Relaxed structures from a DFT study of interstitial P in ZrSiO4 (I41/amd)

They can include metastable forms and reference structures, such as a clean host or a free molecule. Learned potentials proposed many of the starting structures, and made any amorphous part.

A periodic cell (O168PSi42Zr42, charge -1), relaxed in r2SCAN with forces of up to 0.14 eV/Å left:
253
Lattice="-13.2452 0 5.988 -6.6226 -13.2452 0 3.3113 3.3113 14.9701" pbc="T T T"
O -4.519 -8.277 0.321
Si -3.314 -4.956 0.747
O -7.358 -12.732 1.088
O -6.702 -10.303 1.22
O -9.969 -12.8 1.803
O -3.311 -6.177 1.82
O -3.319 -3.747 1.833
Si -6.62 -4.962 2.246
Zr -3.304 -1.643 2.235
Si -6.607 -11.528 2.311
O -5.397 -8.269 2.696
O -7.845 -8.238 2.683
O -5.397 -1.661 2.667
O -1.199 -1.692 2.678
O -12.015 -11.585 3.31
O -7.84 -4.969 3.315
O -5.401 -4.954 3.32
O -7.828 -11.567 3.399
O -5.435 -11.242 3.502
Zr -9.918 -11.587 3.741
Zr -9.931 -4.973 3.732
Zr -3.312 -4.951 3.745
Si -6.616 -1.652 3.738
Si -6.629 -8.254 3.759
O -9.86 -2.884 4.116
O -9.925 -9.498 4.174
O -9.938 -7.061 4.171
O -3.315 -7.039 4.175
O -3.302 -2.87 4.172
O -3.303 -0.432 4.159
O -13.242 -9.502 4.807
O -13.242 -7.068 4.815
O -6.61 -7.023 4.82
O -6.622 -2.872 4.811
O -6.603 -0.437 4.813
O 0.064 -0.447 4.778
O -6.694 -9.432 4.878
Zr -13.218 -11.593 5.226
Si -9.937 -8.279 5.245
Zr -13.246 -4.988 5.241
Zr -6.62 -4.955 5.243
Si -9.92 -1.707 5.236
Si -3.305 -1.646 5.238
Zr -6.624 -11.558 5.265
O -17.631 -11.192 5.523
O -15.262 -11.585 5.676
O -11.148 -11.59 5.664
O -8.718 -11.596 5.689
O -11.146 -4.98 5.666
O -8.709 -4.98 5.661
O -4.531 -4.955 5.671
O -2.094 -4.974 5.673
O -15.334 -8.274 6.314
O -11.161 -8.294 6.312
O -8.729 -8.26 6.33
O -4.533 -8.267 6.321
O -11.103 -1.972 6.3
O -8.694 -1.658 6.306
O -4.526 -1.656 6.31
O -2.093 -1.628 6.318
Si -9.94 -11.594 6.746
Si -16.519 -11.459 6.675
Zr -13.245 -8.295 6.737
Zr -6.634 -8.262 6.747
Si -9.925 -5 6.734
Si -3.313 -4.965 6.744
Zr -13.305 -1.734 6.717
Zr -6.619 -1.65 6.735
O -13.27 -3.814 7.138
O -13.243 -10.373 7.169
O -6.628 -10.363 7.18
O -13.239 -6.225 7.174
O -6.619 -6.177 7.167
O -6.625 -3.74 7.17
P -12.107 0.325 7.239
O -6.603 0.429 7.163
O -0.002 0.431 7.166
O -10.067 0.447 7.658
O -9.945 -10.376 7.819
O -9.947 -6.215 7.808
O -3.317 -6.183 7.82
O -9.862 -3.81 7.842
O -3.305 -3.744 7.812
O -3.332 0.434 7.821
O -16.505 -10.353 7.854
Si -13.261 -11.598 8.234
Zr -16.559 -8.252 8.244
Zr -9.942 -8.289 8.239
Si -13.243 -5 8.241
Si -6.618 -4.962 8.241
Zr -9.944 -1.759 8.215
Zr -3.312 -1.658 8.236
Si -0.006 1.651 8.237
Zr -3.314 -8.276 8.25
O -14.47 -8.275 8.662
O -12.03 -8.294 8.669
O -7.849 -8.274 8.664
O -5.406 -8.276 8.665
O -5.406 -1.661 8.659
O -1.221 -1.653 8.656
O -7.852 -1.645 8.653
O -11.972 -2.005 8.76
O -14.496 -11.624 9.29
O -12.046 -11.587 9.315
O -14.463 -4.982 9.314
O -12.024 -4.987 9.315
O -7.833 -4.985 9.316
O -5.395 -4.959 9.308
O -1.23 1.646 9.305
O 1.217 1.652 9.301
Si -13.253 -8.286 9.735
Si -6.627 -8.28 9.734
Zr -9.926 -4.985 9.743
Zr -3.306 -4.975 9.744
Si -13.221 -1.716 9.74
Si -6.631 -1.655 9.725
Si 0.002 -1.652 9.723
Zr -3.323 1.651 9.734
Zr -16.597 -11.542 9.78
O -9.985 -0.43 10.101
O -16.521 -9.473 10.186
O -9.939 -9.507 10.161
O -9.939 -7.069 10.159
O -3.304 -7.069 10.163
O -9.858 -2.888 10.171
O -3.308 -2.879 10.158
O -3.317 -0.44 10.156
O -13.265 -9.508 10.805
O -6.637 -9.506 10.794
O -13.249 -7.07 10.811
O -6.625 -7.055 10.799
O -6.631 -2.873 10.799
O -6.621 -0.435 10.797
O 0.001 -0.432 10.793
O -13.322 -2.892 10.863
Si -9.939 -8.287 11.232
Si -3.308 -8.294 11.243
Si -16.552 -8.249 11.247
Zr -13.249 -4.975 11.24
Zr -6.622 -4.966 11.229
Si -3.313 -1.659 11.229
Si -9.931 -1.636 11.204
Zr -6.628 1.651 11.224
Zr -0.01 1.662 11.224
O 2.081 1.632 11.63
O -2.106 1.653 11.65
O -17.766 -11.602 11.699
O -15.339 -11.593 11.653
O -11.156 -4.962 11.655
O -8.718 -4.978 11.651
O -4.526 -4.968 11.655
O -2.086 -4.975 11.659
O -4.542 1.65 11.651
O -15.336 -8.252 12.32
O -11.164 -8.284 12.296
O -8.724 -8.281 12.304
O -4.547 -8.297 12.276
O -11.148 -1.664 12.284
O -4.536 -1.656 12.296
O -2.094 -1.652 12.299
O -8.715 -1.603 12.284
Zr -13.248 -8.282 12.731
Zr -6.617 -8.259 12.723
Si -9.934 -4.967 12.725
Si -3.308 -4.977 12.734
Zr -13.243 -1.655 12.718
Zr -6.625 -1.652 12.717
Zr -0.002 -1.647 12.718
Si -9.917 1.653 12.749
Si -3.323 1.652 12.725
O -6.655 -6.153 13.123
O -6.627 -3.731 13.147
O -6.628 0.437 13.147
O -0.033 0.437 13.129
O -13.253 -10.373 13.15
O -6.632 -10.369 13.153
O -13.244 -6.189 13.155
O -13.242 -3.749 13.166
O -16.539 -10.366 13.806
O -9.953 -10.372 13.793
O -9.944 -6.185 13.797
O -3.318 -6.179 13.815
O -9.922 -3.744 13.79
O -3.307 -3.738 13.788
O -9.915 0.435 13.816
O -3.324 0.432 13.794
Zr -9.934 -8.28 14.22
Si -13.244 -4.971 14.229
Si -6.627 -4.954 14.217
Zr -9.93 -1.657 14.215
Zr -3.312 -1.657 14.223
Si -0.038 1.647 14.212
Si -6.627 1.654 14.224
Zr -3.313 -8.303 14.309
O -12.029 -8.284 14.643
O -5.484 -8.128 14.557
O -12.021 -1.655 14.64
O -7.842 -1.663 14.635
O -5.404 -1.656 14.641
O -1.224 -1.636 14.649
O -14.464 -8.284 14.652
O -7.875 -8.272 14.66
O -14.465 -4.973 15.298
O -12.02 -4.968 15.295
O -7.842 -4.967 15.293
O -5.41 -4.944 15.29
O 1.157 1.573 15.296
O -7.844 1.654 15.297
O -5.408 1.652 15.294
O -1.256 1.659 15.283
Si -13.243 -8.287 15.721
Si -6.626 -8.257 15.705
Zr -9.927 -4.968 15.717
Zr -3.312 -4.968 15.713
Si -6.625 -1.657 15.71
Zr -9.935 1.652 15.726
Zr -3.323 1.659 15.72
O -16.557 -9.505 16.14
O -9.937 -9.497 16.139
O -9.938 -7.055 16.145
O -9.923 -2.878 16.133
O -3.301 -2.867 16.141
O -9.935 -0.446 16.142
O -3.32 -0.43 16.146
O -13.237 -9.508 16.789
O -13.239 -7.058 16.78
O -6.607 -7.054 16.801
O -13.246 -2.869 16.784
O -6.624 -2.873 16.788
O -6.631 -0.436 16.776
Si -9.925 -8.279 17.211
Zr -13.232 -4.954 17.212
Zr -6.613 -4.966 17.216
Si -9.932 -1.665 17.214
Zr -6.626 1.657 17.219
O -8.701 -4.972 17.641
O -11.132 -4.94 17.623
O -8.722 1.631 17.64
O -4.528 1.678 17.641
O -15.322 -8.311 18.276
O -11.14 -8.286 18.285
O -11.157 -1.677 18.279
O -8.712 -1.667 18.286
Zr -13.238 -8.242 18.696
Si -9.924 -4.97 18.707
Si -9.953 1.632 18.703
O -13.141 -6.117 19.072
O -13.259 -3.716 19.144
O -6.678 2.878 19.192
O -9.967 0.393 19.752
O -9.989 2.839 19.763
Si -13.234 -4.949 20.201
O -12.033 -1.66 20.628

A periodic cell (O168PSi42Zr42, charge +1), relaxed in r2SCAN with forces of up to 0.16 eV/Å left:
253
Lattice="-13.2452 0 5.988 -6.6226 -13.2452 0 3.3113 3.3113 14.9701" pbc="T T T"
O -4.544 -8.286 0.343
Si -3.306 -4.966 0.746
O -7.086 -12.68 1.037
O -6.646 -10.3 1.166
O -9.93 -12.804 1.792
O -3.31 -6.184 1.822
O -3.304 -3.747 1.819
Si -6.614 -4.945 2.249
Zr -3.292 -1.655 2.229
Si -6.551 -11.446 2.322
O -1.186 -1.656 2.649
O -5.411 -8.269 2.702
O -7.853 -8.249 2.675
O -5.384 -1.646 2.665
O -12.017 -11.59 3.315
O -7.809 -11.563 3.346
O -7.836 -4.963 3.314
O -5.393 -4.945 3.317
O -5.418 -11.243 3.53
Zr -9.904 -11.592 3.732
Zr -9.924 -4.991 3.734
Zr -3.308 -4.951 3.747
Si -6.605 -1.646 3.734
Si -6.644 -8.251 3.764
O -9.831 -2.902 4.103
O -9.935 -9.51 4.165
O -9.947 -7.075 4.168
O -3.322 -7.041 4.175
O -3.288 -2.865 4.16
O -3.286 -0.429 4.152
O -13.257 -9.519 4.809
O -13.255 -7.079 4.817
O -6.624 -7.022 4.821
O -6.602 -2.865 4.808
O -6.609 -0.424 4.808
O 0.038 -0.419 4.791
O -6.709 -9.435 4.877
Zr -13.216 -11.593 5.236
Si -9.948 -8.294 5.242
Zr -13.238 -4.996 5.234
Zr -6.616 -4.954 5.239
Si -9.882 -1.737 5.227
Si -3.288 -1.645 5.231
Zr -6.623 -11.549 5.286
O -15.397 -11.551 5.597
O -11.157 -11.599 5.662
O -8.724 -11.593 5.664
O -11.145 -4.989 5.664
O -8.708 -4.985 5.662
O -4.528 -4.953 5.667
O -2.091 -4.965 5.667
O -17.921 -11.843 5.985
O -15.354 -8.308 6.31
O -11.175 -8.31 6.305
O -8.739 -8.271 6.325
O -4.543 -8.273 6.323
O -11.063 -2 6.29
O -8.665 -1.671 6.304
O -4.512 -1.645 6.299
O -2.076 -1.641 6.31
Si -9.937 -11.599 6.737
Zr -13.262 -8.294 6.737
Zr -6.643 -8.261 6.747
Si -9.925 -5.014 6.733
Si -3.31 -4.963 6.739
Zr -13.243 -1.749 6.69
Zr -6.591 -1.657 6.73
Si -16.44 -11.553 6.789
O -13.241 -3.796 7.144
O -13.281 -10.387 7.156
O -6.623 -10.365 7.186
O -13.246 -6.217 7.164
O -6.623 -6.178 7.167
O -6.619 -3.742 7.165
P -11.954 0.358 7.239
O -6.655 0.437 7.156
O 0.006 0.434 7.175
O -16.531 -10.365 7.843
O -9.939 -10.382 7.809
O -9.949 -6.227 7.807
O -3.318 -6.181 7.814
O -9.871 -3.822 7.843
O -3.306 -3.742 7.81
O -9.865 0.396 7.781
O -3.314 0.43 7.809
Si -13.261 -11.597 8.242
Zr -9.952 -8.299 8.23
Zr -3.322 -8.274 8.243
Si -13.242 -4.998 8.236
Si -6.622 -4.962 8.238
Zr -9.877 -1.788 8.234
Zr -3.292 -1.654 8.233
Si 0.007 1.651 8.249
Zr -16.566 -8.249 8.252
O -14.48 -8.277 8.657
O -12.043 -8.302 8.657
O -7.856 -8.281 8.658
O -5.405 -8.275 8.674
O -11.986 -1.759 8.694
O -7.824 -1.669 8.662
O -1.21 -1.661 8.661
O -5.388 -1.647 8.653
O -14.483 -11.599 9.315
O -12.034 -11.596 9.302
O -14.463 -4.974 9.305
O -12.021 -4.978 9.306
O -7.836 -4.977 9.317
O -5.402 -4.966 9.309
O -1.216 1.645 9.316
O 1.227 1.653 9.32
Si -13.261 -8.285 9.731
Si -6.636 -8.282 9.728
Zr -9.93 -5.004 9.743
Zr -3.314 -4.959 9.726
Si -13.233 -1.668 9.738
Si -6.602 -1.656 9.732
Si 0.009 -1.663 9.733
Zr -3.309 1.647 9.728
Zr -16.558 -11.556 9.837
O -9.956 -0.435 10.142
O -16.527 -9.475 10.182
O -9.953 -9.513 10.153
O -9.955 -7.077 10.154
O -3.289 -7.052 10.165
O -9.901 -2.888 10.162
O -3.306 -2.874 10.154
O -3.303 -0.436 10.154
O -13.267 -9.504 10.804
O -6.645 -9.499 10.803
O -13.257 -7.064 10.801
O -6.649 -7.062 10.8
O -13.263 -2.876 10.821
O -6.609 -2.875 10.803
O -6.614 -0.434 10.799
O 0.012 -0.446 10.808
Si -16.565 -8.252 11.245
Si -9.97 -8.296 11.221
Si -3.29 -8.27 11.231
Zr -13.247 -4.969 11.231
Zr -6.628 -4.963 11.228
Si -3.304 -1.654 11.227
Si -9.931 -1.65 11.223
Zr 0.005 1.647 11.231
Zr -6.61 1.653 11.232
O -4.536 -4.953 11.649
O -2.095 -4.952 11.648
O -4.528 1.65 11.647
O -17.756 -11.605 11.718
O -15.331 -11.584 11.677
O -11.157 -4.97 11.652
O -8.721 -4.98 11.654
O -2.089 1.659 11.65
O 2.103 1.673 11.659
O -15.35 -8.255 12.318
O -11.183 -8.288 12.296
O -8.752 -8.285 12.294
O -4.554 -8.256 12.267
O -11.145 -1.663 12.3
O -2.085 -1.658 12.299
O -8.709 -1.643 12.292
O -4.525 -1.65 12.297
Zr -13.266 -8.281 12.72
Zr -6.698 -8.272 12.691
Si -9.941 -4.971 12.727
Si -3.316 -4.93 12.714
Zr -13.232 -1.652 12.726
Zr -6.62 -1.657 12.721
Zr 0.005 -1.669 12.727
Si -3.309 1.658 12.72
Si -9.911 1.653 12.774
O -13.248 -6.19 13.149
O -6.65 -6.179 13.132
O -6.63 -3.746 13.146
O -6.617 0.433 13.149
O -0.005 0.43 13.137
O -13.243 -10.373 13.152
O -6.621 -10.365 13.151
O -13.242 -3.748 13.154
O -16.539 -10.368 13.832
O -9.942 -10.369 13.791
O -9.949 -6.192 13.796
O -3.32 -6.158 13.781
O -9.933 -3.752 13.798
O -3.309 -3.727 13.799
O -9.902 0.431 13.832
O -3.306 0.44 13.792
Zr -3.512 -8.19 14.138
Zr -9.969 -8.282 14.218
Si -13.246 -4.97 14.221
Si -6.634 -4.967 14.216
Zr -9.927 -1.663 14.223
Zr -3.308 -1.637 14.22
Si -0.005 1.648 14.211
Si -6.617 1.651 14.222
O -14.476 -8.284 14.648
O -12.039 -8.286 14.643
O -7.899 -8.281 14.644
O -5.511 -8.184 14.567
O -12.016 -1.663 14.649
O -7.839 -1.677 14.638
O -5.397 -1.668 14.64
O -1.214 -1.658 14.644
O -14.463 -4.973 15.298
O -12.032 -4.975 15.3
O -7.849 -4.974 15.293
O -5.41 -4.968 15.286
O -7.83 1.65 15.302
O -5.397 1.65 15.295
O 1.21 1.619 15.282
O -1.222 1.658 15.285
Si -13.256 -8.289 15.705
Si -6.677 -8.265 15.707
Zr -9.941 -4.973 15.718
Zr -3.323 -4.921 15.732
Si -6.62 -1.675 15.706
Zr -9.922 1.649 15.742
Zr -3.303 1.664 15.714
O -9.934 -9.497 16.137
O -9.943 -7.058 16.143
O -9.932 -2.887 16.145
O -3.3 -2.854 16.148
O -3.308 -0.42 16.142
O -16.528 -9.497 16.167
O -9.931 -0.445 16.154
O -13.248 -9.506 16.791
O -13.247 -7.08 16.793
O -6.632 -7.057 16.786
O -13.241 -2.885 16.794
O -6.619 -2.887 16.788
O -6.624 -0.455 16.771
Si -9.919 -8.281 17.206
Zr -13.255 -4.967 17.214
Zr -6.634 -4.97 17.217
Si -9.93 -1.668 17.219
Zr -6.606 1.616 17.205
O -8.726 -4.976 17.64
O -8.694 1.636 17.647
O -4.516 1.681 17.635
O -11.173 -4.994 17.651
O -15.346 -8.259 18.345
O -11.147 -8.294 18.274
O -11.149 -1.679 18.292
O -8.709 -1.668 18.291
Zr -13.211 -8.32 18.63
Si -9.945 -4.984 18.712
Si -9.919 1.664 18.712
O -13.254 -3.788 19.133
O -13.325 -6.258 19.177
O -6.653 2.858 19.183
O -9.947 0.424 19.767
O -9.9 2.889 19.782
Si -13.268 -5 20.214
O -12.023 -1.672 20.63

A periodic cell (O168PSi42Zr42, charge +3), relaxed in r2SCAN with forces of up to 0.12 eV/Å left:
253
Lattice="-13.2452 0 5.988 -6.6226 -13.2452 0 3.3113 3.3113 14.9701" pbc="T T T"
O -4.54 -8.204 0.323
Si -3.312 -4.889 0.725
O -6.696 -12.697 1.161
O -6.425 -10.291 1.704
O -9.959 -12.789 1.824
P -7.539 -11.552 1.84
O -3.306 -6.121 1.802
O -3.314 -3.707 1.828
Si -6.614 -4.94 2.249
Zr -3.321 -1.621 2.244
O -7.854 -8.123 2.619
O -5.367 -8.323 2.655
O -5.402 -1.634 2.685
O -1.211 -1.629 2.665
Si -5.209 -10.086 2.948
O -7.827 -4.975 3.326
O -5.396 -4.991 3.323
O -7.791 -11.751 3.364
O -12.073 -11.598 3.364
Si -6.697 -8.16 3.708
Zr -9.937 -4.957 3.746
Zr -10.029 -11.587 3.769
Zr -3.302 -4.917 3.761
Si -6.624 -1.634 3.754
O -3.308 -7.095 4.125
O -9.888 -9.493 4.159
O -9.927 -7.056 4.175
O -9.936 -2.867 4.178
O -3.313 -2.859 4.17
O -3.32 -0.421 4.175
O -6.373 -9.651 4.325
O -13.248 -9.499 4.827
O -13.25 -7.071 4.827
O -6.614 -2.864 4.819
O 0.043 -0.48 4.837
O -6.648 -0.423 4.839
O -6.626 -7.099 4.873
Si -9.897 -8.28 5.237
Zr -13.24 -4.979 5.239
Si -9.934 -1.645 5.246
Si -3.312 -1.641 5.247
Zr -6.582 -11.714 5.25
Zr -13.289 -11.584 5.281
Zr -6.627 -4.92 5.252
O -8.702 -11.575 5.638
O -2.102 -4.965 5.647
O -17.866 -11.637 5.651
O -11.16 -11.58 5.674
O -11.153 -4.985 5.669
O -8.706 -4.975 5.664
O -4.535 -4.973 5.655
O -15.419 -11.458 5.773
O -15.342 -8.285 6.307
O -11.113 -8.287 6.314
O -8.646 -8.325 6.274
O -4.581 -8.291 6.295
O -8.72 -1.661 6.328
O -2.086 -1.655 6.309
O -11.159 -1.626 6.319
O -4.532 -1.646 6.316
Si -9.914 -11.589 6.728
Zr -13.19 -8.28 6.711
Si -9.929 -4.99 6.734
Si -3.313 -4.972 6.731
Zr -13.252 -1.678 6.748
Si -16.696 -11.594 6.769
Zr -6.618 -8.216 6.848
Zr -6.618 -1.641 6.75
O -6.598 -10.356 7.07
O -13.214 -10.353 7.17
O -13.265 -6.201 7.165
O -6.62 -6.161 7.183
O -13.243 -3.749 7.169
O -6.624 -3.731 7.16
O 0 0.435 7.158
O -6.643 0.455 7.176
O -9.916 -10.37 7.802
O -17.022 -10.309 7.839
O -9.91 -6.217 7.799
O -3.307 -6.211 7.774
O -9.941 -3.768 7.802
O -3.316 -3.758 7.806
O -3.289 0.437 7.798
O -9.91 0.464 7.858
Zr -16.422 -8.096 8.148
Si -13.218 -11.57 8.244
Si -6.601 -11.557 8.199
Zr -9.926 -8.3 8.248
Zr -3.289 -8.301 8.202
Si -13.248 -4.977 8.235
Zr -9.926 -1.706 8.221
Zr -3.313 -1.658 8.23
Si -6.625 -4.933 8.251
O -12.019 -8.274 8.645
O -12.019 -1.653 8.648
O -14.462 -8.336 8.669
O -7.828 -8.272 8.666
O -5.396 -8.272 8.671
O -7.847 -1.659 8.665
O -1.22 -1.667 8.654
O -5.407 -1.641 8.661
O -12.004 -11.601 9.313
O -14.455 -11.513 9.299
O -14.475 -4.98 9.298
O -12.028 -4.995 9.302
O -7.847 -4.952 9.313
O -5.402 -4.953 9.312
O -1.197 1.695 9.273
O 1.239 1.682 9.272
O -18.451 -11.63 9.457
Si -13.22 -8.296 9.734
Zr -9.937 -5.01 9.734
Zr -3.319 -4.969 9.725
Si -13.235 -1.678 9.724
Si -6.623 -1.651 9.738
Si -0.002 -1.658 9.73
Zr -3.278 1.643 9.72
Si -6.614 -8.273 9.752
Zr -16.412 -11.829 9.89
O -16.886 -9.55 10.068
O -3.289 -7.065 10.099
O -3.299 -0.443 10.145
O -9.936 -9.512 10.152
O -9.937 -7.087 10.155
O -9.95 -2.945 10.154
O -3.317 -2.885 10.16
O -9.898 -0.552 10.193
O -13.21 -9.517 10.797
O -6.626 -9.501 10.798
O -13.26 -7.075 10.793
O -6.634 -7.049 10.802
O -13.247 -2.9 10.789
O -6.613 -2.867 10.812
O -6.645 -0.423 10.803
O 0.002 -0.432 10.795
Si -3.305 -8.287 11.148
Si -16.637 -8.317 11.185
Si -9.951 -8.3 11.237
Zr -13.242 -4.983 11.225
Zr -6.635 -4.958 11.239
Si -3.31 -1.659 11.223
Zr 0.015 1.654 11.215
Si -9.929 -1.777 11.268
Zr -6.545 1.651 11.255
O 2.103 1.632 11.644
O -2.068 1.653 11.638
O -17.729 -11.695 11.736
O -15.29 -11.628 11.699
O -11.164 -5.008 11.659
O -8.725 -4.983 11.656
O -4.538 -5.027 11.664
O -2.104 -4.999 11.672
O -4.496 1.656 11.657
O -15.379 -8.401 12.204
O -4.525 -8.291 12.213
O -11.17 -8.291 12.302
O -8.736 -8.293 12.311
O -11.153 -1.71 12.32
O -8.706 -1.725 12.322
O -2.093 -1.66 12.3
O -4.527 -1.64 12.299
Zr -13.237 -8.294 12.714
Zr -6.669 -8.277 12.709
Si -9.943 -4.996 12.731
Si -3.325 -5.007 12.734
Zr -13.245 -1.693 12.744
Zr -6.616 -1.661 12.736
Zr 0.003 -1.643 12.71
Si -3.273 1.667 12.726
Si -9.887 1.61 12.788
O -6.624 -10.376 13.125
O -13.277 -6.205 13.142
O -6.667 -6.178 13.135
O -13.256 -3.769 13.144
O -13.221 -10.381 13.15
O -6.607 -3.745 13.158
O -6.586 0.43 13.161
O 0.011 0.436 13.15
O -16.528 -10.39 13.807
O -9.907 -10.366 13.806
O -9.934 -6.207 13.812
O -9.951 -3.775 13.803
O -3.347 -3.757 13.787
O -9.869 0.397 13.847
O -3.288 0.448 13.797
O -3.311 -6.205 13.87
Zr -3.334 -8.363 14.022
Si -13.262 -4.988 14.219
Si -6.654 -4.974 14.215
Zr -3.308 -1.609 14.195
Si -6.599 1.651 14.233
Si 0.004 1.666 14.213
Zr -9.903 -8.283 14.25
Zr -9.925 -1.694 14.25
O -5.431 -8.265 14.463
O -14.457 -8.287 14.613
O -12.021 -8.279 14.644
O -12.026 -1.664 14.648
O -1.224 -1.628 14.638
O -7.803 -8.269 14.673
O -7.827 -1.656 14.654
O -5.382 -1.66 14.661
O -14.48 -4.972 15.294
O -12.043 -4.984 15.292
O -5.42 -5.024 15.286
O -7.861 -4.935 15.298
O -7.821 1.653 15.302
O -5.383 1.658 15.305
O -1.209 1.663 15.297
O 1.228 1.685 15.288
Zr -3.367 -4.856 15.645
Si -13.243 -8.28 15.709
Si -6.513 -8.228 15.725
Zr -9.958 -4.981 15.717
Si -6.61 -1.647 15.726
Zr -9.914 1.626 15.729
Zr -3.3 1.673 15.728
O -16.536 -9.515 16.096
O -3.273 -2.86 16.141
O -3.302 -0.421 16.146
O -9.95 -9.494 16.17
O -9.954 -7.058 16.174
O -9.939 -2.896 16.151
O -9.931 -0.458 16.162
O -13.25 -9.494 16.792
O -13.262 -7.062 16.79
O -6.763 -7.014 16.81
O -13.253 -2.876 16.79
O -6.617 -2.868 16.796
O -6.607 -0.432 16.804
Si -9.964 -8.277 17.241
Zr -13.261 -4.964 17.203
Zr -6.693 -4.945 17.215
Si -9.931 -1.679 17.226
Zr -6.607 1.661 17.218
O -8.7 1.639 17.645
O -11.18 -4.981 17.651
O -8.739 -4.957 17.652
O -4.528 1.664 17.653
O -15.346 -8.292 18.235
O -11.181 -8.273 18.332
O -11.149 -1.675 18.299
O -8.711 -1.675 18.297
Zr -13.251 -8.268 18.707
Si -9.96 -4.972 18.717
Si -9.925 1.608 18.703
O -13.29 -6.185 19.145
O -13.239 -3.736 19.13
O -6.609 2.898 19.158
O -9.926 0.417 19.8
O -9.933 2.84 19.768
Si -13.264 -4.952 20.192
O -12.02 -1.626 20.633
